| compound | space group | system | theory | V/N [Å3/atom] | experiment |
|---|---|---|---|---|---|
| ordered BaZr<sub>0.5</sub>Ti<sub>0.5</sub>O<sub>3</sub> | #225 | initial structure: R3m | rigid-ion Morse (force field) | 13.7 | - |
| quartz-type gallium arsenate | - | -0.8% biaxial strain parallel to (10-10) | DFT-PBEsol | 13.7 | unstrained GaAsO4 (P3121): volume = 13.61 Å³/atom (173 K, diffraction) |